[PET-OMat-S (machine-learned potential)] TaWMoP₃ (No. 38): formation energy from the elements = -0.66 eV per atom
[DFT (PBEsol)] LiGaSSe (No. 24): formation energy from the elements = -0.96 eV per atom
[SevenNet-l3i5 (machine-learned potential)] Tl3IrF6 (Fm-3m): formation energy from the elements = -1.66 eV per atom
[DFT (PBEsol)] Ba₂ZrTiO₆ (No. 99): formation energy from the elements = -3.31 eV per atom
[optB86b-vdW] ZrO2 (P42/nmc) (remark: doubtful: it includes the strain energy of another functional's geometry): formation energy from the elements = -3.68 eV per atom; vs lab value: ZrO2 (P21/c): formation enthalpy -1101 kJ/mol (at 298.15 K)
[DFT (PBEsol)] MgHg2Zn2S5 (Imm2): formation energy from the elements = -0.73 eV per atom
[DFT (PBEsol)] CoNi₃ (No. 65): formation energy from the elements = 0.01 eV per atom
[DFT (PBE)] paraelectric LiNbO3 (R-3c): formation energy from the elements = -2.53 eV per atom; vs lab value: LiNbO3 (hexagonal, R3c): formation enthalpy -1365.2 kJ/mol (298 K)
[DFT (PBE)] PZT 50/50 (No. 99): formation energy from the elements = -2.40 eV per atom
[MACE-MPA-0 (machine-learned potential)] germanium carbide (No. 187): formation energy from the elements = 1.61 eV per atom
[DFT-LDA] ZnSnO₂ (No. 99) (remark: doubtful: it includes the strain energy of another functional's geometry): formation energy from the elements = -1.33 eV per atom
[SevenNet-l3i5 (machine-learned potential)] Mn₂PtZn (No. 123): formation energy from the elements = -0.22 eV per atom
[RPBE] AuPb₂Ga₂ (No. 41) (remark: doubtful: it includes the strain energy of another functional's geometry): formation energy from the elements = -0.05 eV per atom
[PBEsol+SOC] PbSiCl₆ (No. 149) (remark: doubtful: it includes the strain energy of another functional's geometry): formation energy from the elements = -1.09 eV per atom
[DFT (PBE)] Pt₂Cu₂InAl (No. 187): formation energy from the elements = -0.37 eV per atom
[MS2] fluorite titanium dioxide: formation energy from the elements = -3.03 eV per atom; vs lab value: TiO2 (rutile, P42/mnm): formation enthalpy -945 kJ/mol, or -3.26 eV/atom (298 K)
[PBE+D3(BJ)] BiPTe₂ (No. 156): formation energy from the elements = 0.01 eV per atom
[MACE-MPA-0 (machine-learned potential)] Nb₃Zr₂N₅ (No. 166): formation energy from the elements = -1.27 eV per atom
[DFT-LDA] RuNi3Ge2Si2 (Pm) (remark: doubtful: it includes the strain energy of another functional's geometry): formation energy from the elements = -0.48 eV per atom
[DFT (PBE)] ordered Hf₀.₅Ti₀.₅S₃, 2D form (remark: doubtful: it includes the strain energy of another functional's geometry): formation energy from the elements = -1.07 eV per atom
[r2SCAN meta-GGA] YHf₂TaO₈ (No. 82): formation energy from the elements = -3.69 eV per atom
[SevenNet-l3i5 (machine-learned potential)] Cu₃Sn₄O₁₂ (No. 204): formation energy from the elements = -1.16 eV per atom
[PW91] Sr₃Cd (No. 225): formation energy from the elements = -0.09 eV per atom
[DFT-LDA] Cs₄WSO₆ (No. 143): formation energy from the elements = -2.01 eV per atom
[MACE-MPA-0+D3(BJ) (machine-learned potential)] SnSi3O8 (Immm): formation energy from the elements = -2.54 eV per atom
[SevenNet-l3i5 (machine-learned potential)] ordered Ga₀.₅In₀.₅N (No. 26): formation energy from the elements = -0.20 eV per atom
[SevenNet-0 (machine-learned potential)] Ni₃Sn₂Sb₂ (No. 8): formation energy from the elements = -0.24 eV per atom
[r²SCAN+D3(BJ)] GeSnS2Se2 (P3m1): formation energy from the elements = -0.35 eV per atom
[DFT (PBEsol)] HfNbSi₄ (No. 38): formation energy from the elements = -0.57 eV per atom
[DFT (PBE)] ordered PdGe₀.₃₇₅Si₀.₆₂₅ (No. 8) (remark: doubtful: it includes the strain energy of another functional's geometry): formation energy from the elements = -0.45 eV per atom
[MACE-MPA-0 (machine-learned potential)] Pb₂SnNbO₆ (No. 123): formation energy from the elements = -1.80 eV per atom
[rev-vdW-DF2] YSc₂N₃ (No. 71): formation energy from the elements = -2.07 eV per atom